FeRh4Si2 in R-3m; vdW-DF-C09; magnetization M 0.6 Bohr magnetons per atom
Sc3SiN in P4/mbm, No. 127, (100) facet, 6.0 Å film; HSE06 (remark: doubtful: it includes the strain energy of another functional's geometry); surface energy σ 1.4 J/m2
LaYNiCu in Amm2, (110) surface, 8.5 Å film; r2SCAN; density of states within about 0.2 eV of the Fermi energy 1.000 states/eV per atom
Cd2As2O7 in P-1, No. 2; PBEsol; atomic volume 14 Å³/atom [experiment: Cd2As2O7 (C2/m): volume = 13.55 Å³/atom (293 K, diffraction)]
K2MnCl6 in Fm-3m, No. 225, S on the Cl site, 1 in 24; PBEsol+DMFT; maximum PM-phase persistent d-shell moment 3.238 Bohr magnetons; largest instantaneous d-electron local moment 3.448 Bohr magnetons
Zr4Rh4InGa3 in Imm2; PBEsol; density of states within about 0.4 eV of the Fermi energy 0.718 states/eV per atom; modulus of rigidity (Hill average) 42.63 GPa; E_VRH 117.1 GPa; ω_max(Γ) of the simulation cell 253.3 cm⁻¹; energy of mixing ΔE_mix (reference states: ZrRhGa and ZrRhIn, both in space group P-6m2) 7.174 meV per atom; Poisson's ratio νH in the Hill approximation 0.373
NaBiHf2O6 in R3, No. 146, P on the O site (2-fold site), 1 in 18; r2SCAN; substitutional energy 6.3 eV
BaPtPd2Ga4 in R-3m, Al substituting for Ga (13-fold site), 1 in 16; HSE06; substitutional energy -0.6 eV
YIrGe in Pnma, No. 62, (110) facet, 3.6 Å film; r2SCAN; mean nearest-neighbour distance 2.510 Å; film thickness measured between the outermost atomic centers 3.298 Å; shortest interatomic distance d_min 2.419 Å
In2Al2N3P in Pm, No. 6, under -2.4% of biaxial strain in the (001) plane (on the ordered crystal's own axes); PBEsol; calculated energy separation between the highest filled and lowest empty states 0.000 eV
NbAuAl in P-6m2, No. 187, (11-20) facet, 13.1 Å film; r2SCAN; workfunction 4.7 eV
SrPt2In2 in P-1, No. 2, Al on the In site (4-fold site), 1 in 12; r2SCAN; lattice constant a 4.608 Å; b 4.858 Å; c lattice constant 10.38 Å; average nearest-neighbor distance at the 4-coordinate dopant site 2.549 Å; change in cell volume per atom -1.100 %